Computed values

r2SCAN gives an Al dopant on a Ga site (AlGa) in Cu2 Ga2 Se3 Te1 (No. 5) (1 in 8) a cell parameter a of 12.63 Å, a lattice parameter b of 5.712 Å, a length of lattice vector c of 5.726 Å, an average distance from the dopant site to its 4 nearest neighbors of 2.467 Å and a lattice volume change on a per-atom basis of -0.054 %. r2SCAN predicts that Rh substituting for Co in ThCoSb (F-43m) (1 in 8) has a cell parameter a of 6.528 Å, an average distance from the dopant site to its 8 nearest neighbors of 2.869 Å and a lattice volume change on a per-atom basis of 1.273 %. HSE06 gives Hg1 Se1 Te4 Zn4 (No. 160) a cell parameter a of 4.344 Å, a length of lattice vector c of 53.29 Å, a volumetric mass density of 6.015 g cm⁻³, a mean nearest-neighbour distance of 2.624 Å and a min. internuclear distance of 2.469 Å. r2SCAN predicts that S2 Sc4 Zn1 (No. 11) has a cell parameter a of 3.658 Å, a lattice parameter b of 12.54 Å and a length of lattice vector c of 6.246 Å. r2SCAN gives Te substituting for Sb (site 3 of 4) in In3AlAs2Sb2 (Cm) (1 in 8) a cell parameter a of 28.83 Å, a lattice parameter b of 4.439 Å, a length of lattice vector c of 7.681 Å, an average distance from the dopant site to its 4 nearest neighbors of 2.873 Å and a lattice volume change on a per-atom basis of 1.143 %. r²SCAN+D3(BJ) gives Hf3 Se4 Te4 Ti1 (No. 156) a cell parameter a of 3.803 Å and a length of lattice vector c of 25.90 Å. HSE06 predicts that tetragonal LaVO4 (I41/amd) has a cell parameter a of 7.459 Å, a length of lattice vector c of 6.517 Å, a volumetric mass density of 4.650 g cm⁻³, a mean nearest-neighbour distance of 1.832 Å and a mean separation ⟨d⟩ between lanthanum and its 8 closest neighbors of 2.509 Å. In experiments on it, a = 7.457, c = 6.548 Å (powder). r2SCAN predicts that Y4BiS3 (Cmmm) has a cell parameter a of 8.169 Å, a lattice parameter b of 11.48 Å, a length of lattice vector c of 4.036 Å, a volumetric mass density of 5.798 g cm⁻³, a mean nearest-neighbour distance of 2.796 Å and a mean separation ⟨d⟩ between sulfur and its 6 closest neighbors of 2.824 Å. r²SCAN+rVV10 predicts that Mo1 Se8 Ti1 Zr2 (No. 12) has a cell parameter a of 12.28 Å, a lattice parameter b of 7.219 Å, a length of lattice vector c of 8.762 Å, a volumetric mass density of 5.739 g cm⁻³, a mean nearest-neighbour distance of 2.589 Å and an angle β between the conventional lattice vectors a and c of 134.5 degrees. PBEsol predicts that Ge13 Si3 (No. 8) has a cell parameter a of 6.892 Å, a lattice parameter b of 3.979 Å and a length of lattice vector c of 26.02 Å. r2SCAN predicts that wurtzite BP has a cell parameter a of 3.191 Å and a length of lattice vector c of 5.295 Å. r2SCAN predicts that Sc5PtPd2 (Fmmm) has a cell parameter a of 9.592 Å, a lattice parameter b of 9.592 Å and a length of lattice vector c of 13.91 Å. r2SCAN predicts that an Ag dopant on a Rh site (AgRh) in Ni1 Rh2 Sc1 (No. 123) (1 in 16) has a cell parameter a of 3.916 Å, a length of lattice vector c of 3.686 Å, an average distance from the dopant site to its 12 nearest neighbors of 2.757 Å and a lattice volume change on a per-atom basis of 0.794 %. r2SCAN gives a F dopant on an O site (FO) (site 7 of 8) in Ca1 La3 O12 Ti4 (No. 6) (1 in 24) a cell parameter a of 5.529 Å, a lattice parameter b of 7.860 Å, a length of lattice vector c of 5.575 Å, an average distance from the dopant site to its 2 nearest neighbors of 2.114 Å and a lattice volume change on a per-atom basis of 0.730 %. r2SCAN predicts that a Sb dopant on a Cd site (SbCd) (site 2 of 2) in Cd2 Mg1 Se6 Zn3 (No. 8) (1 in 6) has a cell parameter a of 15.63 Å, a lattice parameter b of 4.106 Å, a length of lattice vector c of 9.870 Å, an average distance from the dopant site to its 4 nearest neighbors of 2.842 Å and a lattice volume change on a per-atom basis of 0.916 %. r2SCAN predicts that a Ca dopant on a Sn site (CaSn) in CdSnP2 chalcopyrite (1 in 10) has a cell parameter a of 5.935 Å, a length of lattice vector c of 11.74 Å, an average distance from the dopant site to its 4 nearest neighbors of 2.765 Å and a lattice volume change on a per-atom basis of 1.315 %. r2SCAN gives Al6 Co1 Ni2 Ru3 (No. 38) a cell parameter a of 2.969 Å, a lattice parameter b of 5.871 Å and a length of lattice vector c of 17.21 Å. r2SCAN gives Au1 Bi2 Cu3 Sn2 (No. 156) a cell parameter a of 4.319 Å, a length of lattice vector c of 10.44 Å, a volumetric mass density of 10.27 g cm⁻³, a mean nearest-neighbour distance of 2.651 Å and a min. internuclear distance of 2.437 Å. r2SCAN gives an Al dopant on a Zn site (AlZn) (site 1 of 4) in Cd2 S5 Se1 Zn4 (No. 160) (1 in 16) a cell parameter a of 3.944 Å, a length of lattice vector c of 58.97 Å, an average distance from the dopant site to its 4 nearest neighbors of 2.315 Å and a lattice volume change on a per-atom basis of 0.785 %. r2SCAN predicts that Mg3 Ru1 Zn8 (No. 156) has a cell parameter a of 5.054 Å and a length of lattice vector c of 8.112 Å. r2SCAN predicts that a Mg dopant on an Au site (MgAu) in Au2 Nb1 (No. 191) (1 in 18) has a cell parameter a of 4.659 Å, a length of lattice vector c of 2.748 Å, an average distance from the dopant site to its 11 nearest neighbors of 2.881 Å and a lattice volume change on a per-atom basis of 0.018 %. PBEsol predicts that a Co dopant on a Pt site (CoPt) in Ni3 Pt2 (No. 166) (1 in 14) has a cell parameter a of 2.637 Å, a length of lattice vector c of 30.99 Å, an average distance from the dopant site to its 12 nearest neighbors of 2.577 Å and a lattice volume change on a per-atom basis of -1.142 %. r2SCAN predicts that a Zn dopant on a vanadium site (Zn_V) in scheelite-type YVO4 (1 in 4) has a cell parameter a of 5.085 Å, a length of lattice vector c of 11.22 Å, an average distance from the dopant site to its 4 nearest neighbors of 1.920 Å and a lattice volume change on a per-atom basis of 2.422 %. PBEsol predicts that Co1 Pt2 (No. 189) has a cell parameter a of 7.286 Å and a length of lattice vector c of 2.692 Å. r2SCAN gives N substituting for C (site 3 of 7) in Hf4Nb2TiC7 (Imm2) (1 in 14) a cell parameter a of 3.219 Å, a lattice parameter b of 4.543 Å, a length of lattice vector c of 22.51 Å, an average distance from the dopant site to its 6 nearest neighbors of 2.286 Å and a lattice volume change on a per-atom basis of -0.407 %. HSE06 predicts that an As dopant on a S site (AsS) in K1 Rb1 S1 (No. 62) (1 in 8) has a cell parameter a of 8.321 Å, a lattice parameter b of 5.073 Å, a length of lattice vector c of 9.594 Å, an average distance from the dopant site to its 9 nearest neighbors of 3.499 Å and a lattice volume change on a per-atom basis of 2.692 %. r2SCAN gives tetragonal Mo5Si3 a cell parameter a of 9.644 Å and a length of lattice vector c of 4.891 Å. As measured, it has a = 9.62 Å (tI32). r2SCAN predicts that a Ga dopant on a Si site (GaSi) (site 2 of 3) in Fe6 Si6 Y1 (No. 191) (1 in 18) has a cell parameter a of 4.960 Å, a length of lattice vector c of 7.959 Å, an average distance from the dopant site to its 6 nearest neighbors of 2.483 Å and a lattice volume change on a per-atom basis of 0.743 %. r2SCAN predicts that Sb substituting for Te (site 2 of 3) in Cd6SSe2Te3 (Cm) (11.1% Sb) has a cell parameter a of 16.61 Å, a lattice parameter b of 4.373 Å, a length of lattice vector c of 10.69 Å, an average distance from the dopant site to its 4 nearest neighbors of 2.761 Å and a lattice volume change on a per-atom basis of -0.294 %. r2SCAN predicts that Ag1 Cs1 S3 (No. 15) has a cell parameter a of 6.143 Å, a lattice parameter b of 13.37 Å and a length of lattice vector c of 7.599 Å. r2SCAN predicts that a Li dopant on an Au site (LiAu) (12-fold site) in Au5 Bi1 Mg1 (No. 123) (1 in 20) has a cell parameter a of 4.065 Å, a length of lattice vector c of 8.553 Å, an average distance from the dopant site to its 12 nearest neighbors of 2.838 Å and a lattice volume change on a per-atom basis of -0.517 %. r2SCAN predicts that Al3 Ni4 Pd1 (No. 123) has a cell parameter a of 3.844 Å, a length of lattice vector c of 6.473 Å, a volumetric mass density of 7.330 g cm⁻³, a mean nearest-neighbour distance of 2.474 Å and a mean separation ⟨d⟩ between aluminum and its 12 closest neighbors of 2.564 Å.